spinel magnesium orthogermanate was studied in PBEsol (remark: without LO-TO splitting), where its ω_max(Γ) equals 744 cm⁻¹. Experiment gives it a highest zone-centre phonon of 777 cm⁻¹ (powder, Raman).

Within PET-MAD-S 1.6+D3(BJ) (machine-learned potential), PtSiZr (space group No. 216) (-1.5% (001) biaxial strain, out-of-plane dimension fixed) (remark: without LO-TO splitting) is found to have an ω_max(Γ) of 299 cm⁻¹.

MoPb₂ (space group No. 180) was studied in PBEsol (remark: without LO-TO splitting), where its ω_max(Γ) equals 156 cm⁻¹.

Within PBEsol, CdSTe₅Zn₅ (space group No. 156) (remark: without LO-TO splitting) is found to have an ω_max(Γ) of 306 cm⁻¹.

GeSi3 (space group Fmm2) was studied in GFN1-xTB (tight binding) (remark: without LO-TO splitting), where its ω_max(Γ) equals 448 cm⁻¹. Experimentally, Si0.75Ge0.25 (diamond-type random alloy, Fd-3m) has a highest zone-centre phonon of 502 cm⁻¹ (film, 300 K, Raman scattering).

CHf₂Mo₂N (space group No. 65) was studied in MACE-MPA-0 (machine-learned potential) (remark: without LO-TO splitting), where its ω_max(Γ) equals 602 cm⁻¹.

CPbSnTi (space group No. 25) was studied in MACE-MPA-0 (machine-learned potential) (remark: without LO-TO splitting), where its ω_max(Γ) equals 485 cm⁻¹.

Within PET-OMat-S (machine-learned potential), CoAgSi2 (space group Pmn21) (remark: without LO-TO splitting) is found to have an ω_max(Γ) of 430 cm⁻¹.

Al₂CuLiPd₄ (space group No. 166) was studied in PET-OMat-S (machine-learned potential) (remark: without LO-TO splitting), where its ω_max(Γ) equals 414 cm⁻¹.

γ-titanium monohydride (space group No. 131) was studied in PBE (remark: without LO-TO splitting), where its ω_max(Γ) equals 1419 cm⁻¹.

ordered W₀.₅Mo₀.₅N (space group No. 156) was studied in PET-OMAD-S (machine-learned potential) (remark: without LO-TO splitting), where its ω_max(Γ) equals 739 cm⁻¹.

Within RPBE, gallium-I (-3.6% (001) biaxial strain, out-of-plane dimension fixed) (remark: without LO-TO splitting) is found to have an ω_max(Γ) of 230 cm⁻¹. Measurements on unstrained Ga (Cmce) find a highest zone-centre phonon of 246 cm⁻¹ (Raman scattering).

Within PBEsol, C₅Si₄Zr (space group No. 156) (remark: without LO-TO splitting) is found to have an ω_max(Γ) of 905 cm⁻¹.

A15 V3Si (space group Pm-3n) (at 4 GPa) was studied in r2SCAN (remark: without LO-TO splitting), where its ω_max(Γ) equals 363 cm⁻¹.

O₆Pb₂SnZr (space group No. 160) was studied in SevenNet-l3i5 (machine-learned potential) (remark: without LO-TO splitting), where its ω_max(Γ) equals 734 cm⁻¹.

WNbSi2 (space group R-3m) was studied in PET-OMat-S (machine-learned potential) (remark: without LO-TO splitting), where its ω_max(Γ) equals 386 cm⁻¹.